Calculated properties

Task: estimate the GGA-PBEsol result for V₂CrFe (space group Fm3̄m, No. 225) (on the lattice of V2MoFe).
Answer: total magnetic moment per atom 0.0 Bohr magnetons per atom

Q: What does PBEsol+SOC give for Cs₂KVI₆ (space group Fm3̄m, No. 225)?
A: The total magnetic moment per atom is 0.2 Bohr magnetons per atom.

Task: estimate the SevenNet-l3i5 (machine-learned potential) result for MnFe3Co (space group I4mm) (remark: doubtful: it relaxed to a cell whose proportions differ from the given one's by over 8%; without LO-TO splitting).
Answer: ω_max(Γ) 328 1/cm

Q: What does HSE give for Ra2Sr2SiGe (space group P-4m2)?
A: The ΔH_f is -0.3 eV atom⁻¹.

Task: estimate the HSE result for Mg2ZnHgSe4 (space group Cm) (+2% uniaxial strain along [100]).
Answer: d_max from Se to its first coordination shell 2.685 Å and ⟨ε_⊥⟩ -0.593 %

Q: What does HSE give for AgSnGaF₆ (space group P3, No. 143) (-0.75% biaxial strain in the (0001) plane)?
A: The calculated minimum direct band gap is 5.321 eV.

Q: What does LDA (VWN) give for HfTi3Si4 (space group Pmmm)?
A: The electronic DOS in a window of about ±0.2 eV centered on the Fermi energy is 0.579 states/eV per atom.

Q: What does HSE give for tetragonal TaRu (+1% biaxial strain in the (100) plane)?
A: The electronic DOS in a window of about ±0.2 eV centered on the Fermi energy is 0.636 states/eV per atom and the mean magnitude of the group velocity on the Fermi surface is 7.269 10⁵ m/s.

Task: estimate the HSE result for Sb₂SSe₂ (space group Cc, No. 9).
Answer: average electron effective mass 0.36 mₑ

Q: What does MS-PBEl give for La2YO2 (space group I4/mmm) (+3.6% uniaxial strain along [100])?
A: The electronic DOS in a window of about ±0.2 eV centered on the Fermi energy is 1.121 states/eV per atom.

Task: estimate the r2SCAN+D3(BJ) result for HgBrI (space group Cmc2₁, No. 36).
Answer: optical transition energy (median) 5.744 eV

Q: What does GGA-PBEsol give for SrAg6As2 (space group P4/mmm) (at 3 GPa)?
A: The mean atomic volume is 19 Å3/atom.

Task: estimate the r2SCAN+rVV10 result for tetradymite (Bi₂STe₂).
Answer: calculated minimum direct band gap 0.564 eV
Measurements on it find a band gap of 0.22 eV (polycrystal, from the Seebeck coefficient against temperature).

Task: estimate the HSE result for LuFeGe₂ (space group Cmcm, No. 63).
Answer: electronic DOS in a window of about ±0.2 eV centered on the Fermi energy 0.561 states/eV per atom

Task: estimate the GGA-PBEsol result for Fe₅Ir (space group Amm2, No. 38) (+0.75% shear strain between [100] and [001]) (remark: doubtful).
Answer: electronic DOS in a window of about ±0.2 eV centered on the Fermi energy 1.095 states/eV per atom, spin polarization ratio near the Fermi energy 0.40 %, largest atomic spin magnetic moment 1.224 Bohr magnetons, ΔE vs. the undeformed cell 0.315 meV atom⁻¹ and shear stress 1.248 GPa

Q: What does GW (G0W0 from HSE06) give for ScBiO₄ (space group Cmmm, No. 65) (+1% biaxial strain in the (010) plane)?
A: The calculated band gap is 2.2 eV.

Task: estimate the HSE06+D3(BJ) result for TiSn₂S₆ (space group R3̄, No. 148).
Answer: calculated band gap 1.0 eV

Q: What does MACE-MPA-0 (machine-learned potential) give for NiIr₇ (space group I4/mmm, No. 139) (on the lattice of NiCu7)?
A: The Voigt–Reuss–Hill shear modulus is 364.3 GPa, the Young's modulus (Voigt–Reuss–Hill average) is 961.6 GPa, the elastic constant C11 is 1296 GPa, the elastic constant C12 is 699.2 GPa, the elastic constant C13 is 684.5 GPa and the elastic constant C33 is 1268 GPa.

Q: What does GGA-PBEsol give for Mg₂SnS₄ (space group I4̄2m, No. 121)?
A: The calculated minimum direct band gap is 2.345 eV.
Experimentally, Mg2SnS4 (orthorhombic, Pnma) has a band gap of 2.05 eV (approximate).

Task: estimate the r²SCAN result for Ca₃Ta₂O₃S₄ (space group P6₃, No. 173).
Answer: calculated density 4.890 g/cm3, avg. NN distance r_NN 2.233 Å, unit-cell edge length a 9.640 Å, c-axis lattice parameter 5.556 Å and mean distance between the calcium site and the 2 closest atoms 2.347 Å

Task: estimate the MS2 result for Nb₂NiPt (space group P2/m, No. 10) (+1.5% biaxial strain in the (001) plane).
Answer: electronic DOS in a window of about ±0.2 eV centered on the Fermi energy 0.965 states/eV per atom

Task: estimate the GGA-PBEsol result for TiNi₂Pd (space group P4/mmm, No. 123).
Answer: electronic DOS in a window of about ±0.2 eV centered on the Fermi energy 0.540 states/eV per atom, mean magnitude of the group velocity on the Fermi surface 1.859 10⁵ m/s, Voigt–Reuss–Hill shear modulus 103.9 GPa, Young's modulus (Voigt–Reuss–Hill average) 267.7 GPa, elastic constant C11 316.9 GPa and elastic constant C12 150.8 GPa

Q: What does optPBE-vdW give for TiCr₂Ag₉ (space group P4/mmm, No. 123)?
A: The electronic DOS in a window of about ±0.4 eV centered on the Fermi energy is 0.592 states/eV per atom, the spin polarization ratio near the Fermi energy is 20.54 % and the largest atomic spin magnetic moment is 3.851 Bohr magnetons.

Task: estimate the SevenNet-l3i5+D3(BJ) (machine-learned potential) result for Cd₄Ga₆O₁₂S (space group I4̄3m, No. 217).
Answer: Voigt–Reuss–Hill shear modulus 24.91 GPa, Young's modulus (Voigt–Reuss–Hill average) 68.59 GPa, elastic constant C11 120.2 GPa, elastic constant C12 79.37 GPa, elastic constant C44 28.46 GPa and isotropic Poisson ratio (VRH) 0.377